First-principles data

We ran PET-OMAD-S (machine-learned potential) on cubic In4BiN3 [P-43m] and found that its bulk modulus K is 88 GPa.
We ran B1WC on monoclinic Ta2O5 [C2/m] (remark: doubtful: a label or description may not fit the structure that was computed) and found that its calculated minimum direct band gap is 4.683 eV. Experiment gives Ta2O5 (Amm2) a band gap of 4.0 eV (powder, diffuse reflectance).
When tetragonal Cd2SiO4 [I4/mmm] (at the lattice parameters of Sr2SiO4) is calculated with mBJ, the calculated band gap is 1.96 eV.
We ran r2SCAN on orthorhombic GaNbO4 [Cmcm] and found that its electron band mass is 0.91 mₑ.
We ran r2SCAN on monoclinic ordered Si2.5Ge1.5C [Cm] (remark: without LO-TO splitting) and found that its top zone-centre optical mode is 748 cm^-1.
We ran DSH+SOC on monoclinic Rb2AgTlI4 [P2/m] and found that its calculated band gap is 4.61 eV.
We ran EAM (force field) on Mg4AuAl [I422] (remark: doubtful: it relaxed to a cell whose proportions differ from the given one's by over 8%) and found that its VRH shear modulus G is 12.40 GPa, its modulus of elasticity (Hill average) is 34.82 GPa, its second-order elastic constant C11 is 65.00 GPa, its second-order elastic constant C12 is 60.15 GPa, its second-order elastic constant C13 is 48.90 GPa and its second-order elastic constant C33 is 102.5 GPa.
We ran r2SCANh on monoclinic HfS3 [P2_1/m] (sheared by +3.6% between the [100] and [010] axes) and found that its calculated minimum direct band gap is 1.906 eV. In the lab, HfS3 (monoclinic ZrSe3-type, P21/m) shows a smallest direct gap of 2.3 eV (nanostructure, UV-vis-NIR absorption).
When orthorhombic CsRb3TeHI [Imm2] (sheared by +1.5% between the [100] and [010] axes) is calculated with PBEsol, the wavenumber of the lowest-lying optical phonon at the Brillouin zone centre (negative if imaginary) is 30.48 cm^-1, the mean electronic dielectric constant ε_∞ is 3.574 and the polarization-averaged long-wavelength refractive index is 1.891.
We ran PET-OMAD-S (machine-learned potential) on TaWTiC3 [R3] and found that its bulk modulus K is 274 GPa.
We ran LDA on tetragonal KAuC2 [P4_2/mmc] and found that its total (electronic + ionic) dielectric constant is 9.6.
We ran PET-OMAD-S (machine-learned potential) on YCu2Si2 [I4/mmm] (remark: without LO-TO splitting) and found that its top zone-centre optical mode is 460 cm^-1.
We ran HISS on tetragonal TaNbIr4Al6 [I4/mmm] and found that its electronic density of states near the Fermi level (within about 0.4 eV) is 0.160 states/eV per atom.
We ran r2SCAN on orthorhombic Ti3GaC [Cmcm] (-1.6% uniaxial deformation along [001]) (remark: without LO-TO splitting) and found that its top zone-centre optical mode is 638 cm^-1.
We ran HISS+SOC on monoclinic In3GaAs2Sb2 [Cm] (remark: doubtful: the gap is so narrow that the bands may be inverted) and found that its electron band mass is 0.03 mₑ.
When monoclinic ordered Hf0.75Zr0.25Pb2 [Cm] is calculated with PET-OMAD-S (machine-learned potential), the enthalpy of formation is 0.04 eV per atom.